CaF2 (Fm-3m) (-1% biaxial strain in the (111) plane) was studied in r²SCAN, where its volume equals 13.3 A^3/atom. In the lab, unstrained CaF2 (Fm-3m) shows a volume of 13.59 Å³/atom (298 K, diffraction).
Within PBE, Cs<sub>2</sub>PbGeI<sub>6</sub> (P4/mmm, tetragonal) is found to have an effective mass of electrons of 0.18 m_e.
Within PET-OMAD-S (machine-learned potential), ordered Sn<sub>0.25</sub>Si<sub>0.75</sub> (P3m1, trigonal) (uniaxial [11-20] strain of -1.6%) is found to have an elastic strain energy of 1.921 meV per atom and a σ (uniaxial, tension positive) of -1.660 GPa.
Within GLLB-SC, Ga<sub>3</sub>AlPAs<sub>3</sub> (Amm2, orthorhombic) (uniaxial [010] strain of -1.6%) is found to have a hole effective mass (harmonic mean over directions) of 0.172 m_e.